Computed values

| formula | space group | system | functional | remark | result | expt. |
|---|---|---|---|---|---|---|
| CuAl2Ru2 | P4/m, tetragonal | superlattice period 1 + 1 | PET-OMAD-S (machine-learned potential) | - | shear modulus (Hill average) 91.81 GPa; Young's modulus (Hill average) 236.2 GPa; Poisson's ratio (Hill average) 0.286; longitudinal speed of sound in a polycrystal 6.129 km/s; transverse speed of sound in a polycrystal 3.353 km/s; elastic Debye temperature 473.4 K | - |
| Nb2V2Pt | P2/m | 1 + 1 superlattice | PET-MAD-S 1.6 (machine-learned potential) | - | shear modulus (Hill average) 57.31 GPa; Young's modulus (Hill average) 154.4 GPa; Poisson's ratio (Hill average) 0.347; longitudinal speed of sound in a polycrystal 4.876 km/s; transverse speed of sound in a polycrystal 2.362 km/s; elastic Debye temperature 316.2 K | - |
| Co2PtAl3 | P4/mmm | - | SevenNet-0 (machine-learned potential) | doubtful: it relaxed to a cell whose proportions differ from the given one's by over 8% | shear modulus (Hill average) 39.91 GPa; Young's modulus (Hill average) 111.5 GPa; elastic constant C11 206.6 GPa; elastic constant C12 164.9 GPa; elastic constant C13 164.2 GPa; elastic constant C33 214.8 GPa | - |
| FeCoPt2Ni2 | P-6m2 | 1 + 1 superlattice | MACE-MPA-0 (machine-learned potential) | - | shear modulus (Hill average) 80.56 GPa; Young's modulus (Hill average) 213.8 GPa; elastic constant C11 338.3 GPa; elastic constant C12 158.6 GPa; elastic constant C13 114.1 GPa; elastic constant C33 402.2 GPa | - |
| Mg2Y3Zn | P-3m1, trigonal | - | SevenNet-l3i5 (machine-learned potential) | - | shear modulus (Hill average) 18.75 GPa; Young's modulus (Hill average) 49.46 GPa; elastic constant C11 75.87 GPa; elastic constant C12 35.80 GPa; elastic constant C13 25.18 GPa; elastic constant C33 85.21 GPa | - |
| Co2PtPdCuSi | P-4m2 | 2 + 2 superlattice | MACE-MPA-0 (machine-learned potential) | - | shear modulus (Hill average) 25.69 GPa; Young's modulus (Hill average) 72.52 GPa; elastic constant C11 172.9 GPa; elastic constant C12 141.8 GPa; elastic constant C13 116.5 GPa; elastic constant C33 148.1 GPa | - |
| Mn10FeCo | Cmmm, orthorhombic | superlattice period 1 + 1 | MACE-MPA-0 (machine-learned potential) | - | shear modulus (Hill average) 75.33 GPa; Young's modulus (Hill average) 192.5 GPa; Poisson's ratio (Hill average) 0.278; longitudinal speed of sound in a polycrystal 5.415 km/s; transverse speed of sound in a polycrystal 3.005 km/s; elastic Debye temperature 447.8 K | - |
| Cu3C | R-3c, rhombohedral | - | PET-OMat-S (machine-learned potential) | - | shear modulus (Hill average) 21.52 GPa; Young's modulus (Hill average) 58.86 GPa; elastic constant C11 87.11 GPa; elastic constant C12 52.75 GPa; elastic constant C13 75.53 GPa; elastic constant C33 128.7 GPa | - |
| WNi3 | P4/mmm | - | PET-OMat-S (machine-learned potential) | - | shear modulus (Hill average) 83.36 GPa; Young's modulus (Hill average) 221.1 GPa; elastic constant C11 342.6 GPa; elastic constant C12 129.0 GPa; elastic constant C13 178.2 GPa; elastic constant C33 258.1 GPa | - |
| NiO | P42/mmc, tetragonal | - | MACE-MPA-0 (machine-learned potential) | - | shear modulus (Hill average) 27.09 GPa; Young's modulus (Hill average) 73.22 GPa; elastic constant C11 102.5 GPa; elastic constant C12 65.03 GPa; elastic constant C13 26.88 GPa; elastic constant C33 356.8 GPa | NiO (Fm-3m): shear modulus = 90.8 GPa (at 298 K, from the elastic constants), Young's modulus = 231.9 GPa (single crystal, 298 K) |
| HfZrB | P2/c, monoclinic | superlattice period 2 + 2 | MACE-MPA-0 (machine-learned potential) | - | shear modulus (Hill average) 63.35 GPa; Young's modulus (Hill average) 163.7 GPa; Poisson's ratio (Hill average) 0.292; longitudinal speed of sound in a polycrystal 4.802 km/s; transverse speed of sound in a polycrystal 2.604 km/s; elastic Debye temperature 339.0 K | - |
| ordered Mo0.5W0.5Al5 | P312, trigonal | superlattice period 1 + 1 | EAM (force field) | - | shear modulus (Hill average) 20.61 GPa; Young's modulus (Hill average) 56.24 GPa; highest zone-centre vibration of the computed cell 280.0 cm⁻¹; Poisson's ratio (Hill average) 0.364; longitudinal speed of sound in a polycrystal 4.643 km/s; transverse speed of sound in a polycrystal 2.145 km/s | - |
| NbW3 | Immm, orthorhombic | - | PET-OMat-S (machine-learned potential) | - | shear modulus (Hill average) 104.0 GPa; Young's modulus (Hill average) 275.6 GPa; Poisson's ratio (Hill average) 0.325; longitudinal speed of sound in a polycrystal 4.995 km/s; transverse speed of sound in a polycrystal 2.542 km/s; elastic Debye temperature 332.3 K | - |
| Ca2ZnCdP2 | Cm, monoclinic | superlattice period 1 + 1 | PET-OMat-S (machine-learned potential) | - | shear modulus (Hill average) 27.81 GPa; Young's modulus (Hill average) 70.83 GPa; highest zone-centre vibration of the computed cell 264.0 cm⁻¹; Poisson's ratio (Hill average) 0.274; longitudinal speed of sound in a polycrystal 4.825 km/s; transverse speed of sound in a polycrystal 2.693 km/s | - |
| YbPdPtPb | P4/mmm, tetragonal | superlattice period 1 + 1 | MACE-MPA-0 (machine-learned potential) | - | shear modulus (Hill average) 26.97 GPa; Young's modulus (Hill average) 71.67 GPa; elastic constant C11 102.7 GPa; elastic constant C12 39.90 GPa; elastic constant C13 61.23 GPa; elastic constant C33 100.7 GPa | - |
| TiCu2 | P6/mmm, hexagonal | - | EAM (force field) | - | shear modulus (Hill average) 43.30 GPa; Young's modulus (Hill average) 114.0 GPa; elastic constant C11 190.5 GPa; elastic constant C12 78.84 GPa; elastic constant C13 47.98 GPa; elastic constant C33 200.5 GPa | - |
| EuLiTeH | P4/nmm | - | r²SCAN | - | shear modulus (Hill average) 25.78 GPa; Young's modulus (Hill average) 62.40 GPa; elastic constant C11 83.47 GPa; elastic constant C12 13.48 GPa; elastic constant C13 24.86 GPa; elastic constant C33 41.47 GPa | - |
| wurtzite MgO | P63mc | - | optB86b-vdW | - | shear modulus (Hill average) 44.34 GPa; Young's modulus (Hill average) 117.9 GPa; elastic constant C11 195.2 GPa; elastic constant C12 101.3 GPa; elastic constant C13 95.73 GPa; elastic constant C33 114.3 GPa | MgO (Fm-3m): shear modulus = 131 GPa, Young's modulus = 310 GPa (ceramic, 298 K) |
| ordered Mo1.5W1.5Ge | R32, rhombohedral | superlattice period 1 + 1 | PET-MAD-S 1.6 (machine-learned potential) | - | shear modulus (Hill average) 122.6 GPa; Young's modulus (Hill average) 310.2 GPa; highest zone-centre vibration of the computed cell 251.5 cm⁻¹; Poisson's ratio (Hill average) 0.266; longitudinal speed of sound in a polycrystal 5.334 km/s; transverse speed of sound in a polycrystal 3.014 km/s | - |
| CrMoB | P4/nbm, tetragonal | superlattice period 2 + 2 | MACE-MPA-0 (machine-learned potential) | - | shear modulus (Hill average) 140.9 GPa; Young's modulus (Hill average) 363.1 GPa; Poisson's ratio (Hill average) 0.288; longitudinal speed of sound in a polycrystal 7.592 km/s; transverse speed of sound in a polycrystal 4.140 km/s; elastic Debye temperature 624.1 K | - |
| Ti2CuAl3 | P-6m2, hexagonal | - | MACE-MPA-0 (machine-learned potential) | - | shear modulus (Hill average) 78.00 GPa; Young's modulus (Hill average) 192.1 GPa; highest zone-centre vibration of the computed cell 445.0 cm⁻¹; Poisson's ratio (Hill average) 0.231; longitudinal speed of sound in a polycrystal 7.112 km/s; transverse speed of sound in a polycrystal 4.204 km/s | - |
| ordered Hf0.5Ti0.5Nb2 | C2/m, monoclinic | superlattice period 2 + 2 | PET-OMat-S (machine-learned potential) | - | shear modulus (Hill average) 24.11 GPa; Young's modulus (Hill average) 68.23 GPa; Poisson's ratio (Hill average) 0.415; longitudinal speed of sound in a polycrystal 4.334 km/s; transverse speed of sound in a polycrystal 1.654 km/s; elastic Debye temperature 210.2 K | - |
| CrMoAs4 | P-3m1 | 2 + 2 superlattice | MACE-MPA-0 (machine-learned potential) | doubtful: it relaxed to a cell whose proportions differ from the given one's by over 8% | shear modulus (Hill average) 26.75 GPa; Young's modulus (Hill average) 73.25 GPa; Poisson's ratio (Hill average) 0.369; longitudinal speed of sound in a polycrystal 4.294 km/s; transverse speed of sound in a polycrystal 1.954 km/s; elastic Debye temperature 251.7 K | - |
| PdPtNi6 | P-3m1 | 2 + 2 superlattice | EAM (force field) | - | shear modulus (Hill average) 58.16 GPa; Young's modulus (Hill average) 157.5 GPa; Poisson's ratio (Hill average) 0.354; longitudinal speed of sound in a polycrystal 4.719 km/s; transverse speed of sound in a polycrystal 2.241 km/s; elastic Debye temperature 330.5 K | - |